Computed values

rock-salt AgBr (space group Fm-3m) by MS2 → isotropic shear modulus 8.89 GPa, isotropic Young's modulus 25.0 GPa, isotropic Poisson's ratio 0.407, elastic constant C11 64.1 GPa, elastic constant C12 34.8 GPa, elastic constant C13 34.8 GPa; vs observed: shear modulus 8.8 GPa, Young's modulus 24.7 GPa, Poisson's ratio 0.398 (rock salt, 298 K, Hill average of single-crystal constants, ultrasonic pulse), C11 56.3 GPa (cubic, single crystal, 298 K), C12 33 GPa (single crystal, 293 K, ultrasonic)
sphalerite (zinc(II) sulfide) by PBE+D3 (remark: without LO-TO splitting) → top optical phonon 278 cm-1; vs observed: highest zone-centre phonon 277 cm⁻¹ (Raman scattering at room temperature)